Computed values

compound & symmetry & system & functional & result & experiment \\
\hline
CsCoO(BO3) & P1 & - & r2SCAN+U & largest atomic moment 2.90 μB; magnetisation 0.00 T; lead of parallel spins over the best other order -22 meV per magnetic atom & - \\
Rh2VIn & Fm-3m & - & PBE & density 9.94 g/cm³; cohesive energy 5.05 eV/atom; states at Fermi level 1.71 per eV per atom & - \\
CoO(OH) & Pmn21 & - & r2SCAN+rVV10 & volume 6.8 Å³/atom & CoO(OH) (P63/mmc): volume 7.77 Å³/atom (diffraction) \\
LiUSe2 & R-3m & - & HSE06 & formation energy -1.70 eV/atom & - \\
Al2SnO5 & C2/c & - & r2SCAN & volume 9.7 Å³/atom & - \\
ZrMnCuBe$_{3}$ intermetallic & R3m, #160 & - & r2SCAN & density 5.58 g/cm³; cohesive energy 4.21 eV/atom; states at Fermi level 0.569 per eV per atom & - \\
Tl$_{2}$Cu$_{3}$Pd$_{3}$O$_{8}$ (thallium copper palladium oxide) & C2/c, #15 & - & HSE06+D3 & volume 12.9 Å³/atom & - \\
Na$_{2}$LuBiS$_{4}$ (sodium lutetium bismuth sulfide) & I-4m2, #119 & - & r2SCAN & electronic permittivity by r2SCAN 8.69 & - \\
W$_{2}$FeNiB$_{2}$ (tungsten iron nickel boride) & Pmn2$_{1}$, #31 & non-spin-polarized & r2SCAN & volume 10.2 Å³/atom & - \\
YNi$_{4}$Au intermetallic & F-43m, #216 & - & r2SCAN & volume 13.8 Å³/atom & - \\
MgHfO$_{3}$ (magnesium hafnium oxide) & R3c, #161 & - & PBE & volume 11.7 Å³/atom & - \\
LaTa7N2 & P4/mmm & - & r2SCAN & theoretical band gap 0.00 eV & - \\